double perovskite Sr2CrMoO6 (Fm-3m, cubic) by GGA-PBE → volume per atom 12.1 A^3/atom
(S8)3(AsI3) (R3m, rhombohedral) by r2SCAN+D4 → volume per atom 27.8 A^3/atom [expt.: volume 27.84 Å³/atom (diffraction)]
RbPd2Ge2 (I4/mmm, tetragonal) by r²SCAN → volume per atom 24.4 A^3/atom
cubic antiperovskite Rb3OBr by r²SCAN → volume per atom 32.9 A^3/atom
CaCu2 (Imma) by GGA-PBEsol → volume per atom 17.7 A^3/atom
KCo2S2 (I4/mmm, tetragonal) by r²SCAN → volume per atom 18.4 A^3/atom
HB2O2 (I-42d, tetragonal) by GGA-PBE → volume per atom 32.6 A^3/atom
monoclinic GaAlO3 (C2/m) by r²SCAN → volume per atom 9.8 A^3/atom